DFT results

crystal & symmetry & case & method & remark & result & measured \\
\hline
YScAg$_{4}$ & No. 12 & (010) biaxial strain, ε = +1.5% & OFR2 & - & density of states within about 0.2 eV of the Fermi level 0.403 states/eV per atom; energy relative to the unstrained cell 3.078 meV/atom; mean in-plane stress, positive in tension 1.701 GPa & - \\
1T-vanadium diselenide & - & - & MGGAC & - & density of states within about 0.2 eV of the Fermi level 0.514 states/eV per atom; mean Fermi velocity 1.996 10⁵ m/s; spin polarisation near the Fermi level 84.81 %; largest spin moment on one atom 1.378 μB & - \\
LaScAl$_{2}$ & No. 225 & - & vdW-DF3-opt1 & - & density of states within about 0.2 eV of the Fermi level 0.431 states/eV per atom; mean Fermi velocity 4.283 10⁵ m/s & - \\
PbGe & No. 186 & - & r²SCAN & - & density of states within about 0.2 eV of the Fermi level 0.097 states/eV per atom & - \\
Mg$_{6}$Ir$_{2}$Rh & No. 164 & - & HSE & - & density of states within about 0.2 eV of the Fermi level 0.278 states/eV per atom & - \\
HfZrV2Ge2 & I4mm & - & HSE & - & density of states within about 0.2 eV of the Fermi level 0.384 states/eV per atom & - \\
AlB2-type CrB2 & P6/mmm & +2.25% biaxial strain in the (11-20) plane, other dimensions held & DFT-LDA & - & density of states within about 0.2 eV of the Fermi level 0.829 states/eV per atom; mean Fermi velocity 2.714 10⁵ m/s; spin polarisation near the Fermi level 43.98 %; largest spin moment on one atom 1.097 μB & unstrained CrB2 (hexagonal C32 (AlB2-type), P6/mmm): ordered moment 0.5 μB (single crystal, for Cr, neutron scattering) \\
Zr$_{3}$S$_{2}$Se$_{3}$Te & No. 156 & - & rVV10 & - & density of states within about 0.2 eV of the Fermi level 0.224 states/eV per atom; shear modulus (Hill average) 21.15 GPa; Young's modulus (Hill average) 52.71 GPa; elastic constant C11 100.5 GPa; elastic constant C12 22.37 GPa; elastic constant C13 12.45 GPa & - \\
CoPt$_{7}$ & No. 225 & - & PBEsol+SOC & doubtful & density of states within about 0.2 eV of the Fermi level 1.462 states/eV per atom & - \\
BaHfBi$_{2}$ & No. 166 & (0001) biaxial strain, ε = +1% & HSE & - & density of states within about 0.2 eV of the Fermi level 0.148 states/eV per atom; energy relative to the unstrained cell 1.593 meV/atom; mean in-plane stress, positive in tension 0.746 GPa & - \\
Hf$_{3}$Ru$_{2}$Fe & No. 123 & - & r²SCAN & - & density of states within about 0.2 eV of the Fermi level 0.269 states/eV per atom; spin polarisation near the Fermi level 23.71 %; largest spin moment on one atom 1.096 μB & - \\
Pt$_{5}$SnSb & No. 123 & - & r²SCAN & - & density of states within about 0.2 eV of the Fermi level 0.401 states/eV per atom & - \\